First-principles data

When Cd2SeS (Pmc21) is calculated with HSE06, the calculated band gap is 1.80 eV.
We ran HSE06 on NaY3Se4 (R-3m) and found that its calculated band gap is 0.00 eV.
We ran r2SCAN on YAsO3 (No. 14) and found that its calculated band gap is 3.27 eV.
We ran r2SCAN on AlSnSbO6 (No. 149) and found that its calculated band gap is 2.47 eV.
We ran HSE06 on WOsGe (No. 216) and found that its calculated band gap is 0.17 eV.
We ran G0W0 with spin-orbit coupling on Ga2GeTe (No. 122) and found that its calculated band gap is 1.01 eV.
When zinc-blende beryllia is calculated with evGW0, the calculated band gap is 10.49 eV. In the lab, BeO (wurtzite, P63mc) shows a band gap of 10.6 eV.
When Ba3Si4H2 (No. 15) is calculated with HSE06, the calculated band gap is 1.27 eV.